| Formula | Symmetry | System | Theory | Volume per atom [Å^3/atom] | experiment |
|---|---|---|---|---|---|
| BaP3 | C2/m | - | PET-OMat-S (machine-learned potential) | 25.4 | - |
| HfSc2B6 | P6/mmm | - | MS2 | 9.9 | - |
| Pb4SnS3Se2 | Imm2 | - | r²SCAN+SOC | 27.6 | - |
| BaSe3 | P4/mbm | - | PET-OMat-S+D3(BJ) (machine-learned potential) | 26.8 | BaSe3 (P-421m): volume = 28.15 Å³/atom (diffraction) |
| Sc6As2PSe3 | C2/m | - | HISS+SOC | 19.8 | - |
| SiO2 | Ibam | -1.2% uniaxial strain along [100] | r2SCAN | 12.8 | unstrained SiO2 (P3221): volume = 12.56 Å³/atom (298 K, diffraction) |
| ordered Ge0.25Si0.75 | P-4m2 | +0.75% biaxial strain in the (001) plane | r2SCAN | 20.9 | - |
| RbZnSb | F-43m | - | r2SCAN | 30.9 | - |
| ZrMoSe4 | C2/m | - | rVV10 | 23.4 | - |
| W3Cu2 | I4/mmm | - | r²SCAN+SOC | 14.3 | - |
| Li3H3P2 | Pm | - | r2SCAN | 14.5 | - |
| CdI2-type HfSe2 | - | +0.5% uniaxial strain along [0001] | SCAN+rVV10 | 25.1 | - |